DFT results

Compound & Space group & experiment & Functional & DOS within ~0.4 eV of E$_{F}$ [states/eV per atom] & Spin polarisation of the electronic states near the Fermi level [%] & Maximum atom-resolved spin moment [μ_B] \\
\hline
Fe$_{3}$Sn & P6$_{3}$/mmc, hexagonal & ordered moment = 2.2 μB (for Fe, saturation magnetisation) & LDA & 0.966 & -33.74 & 2.062 \\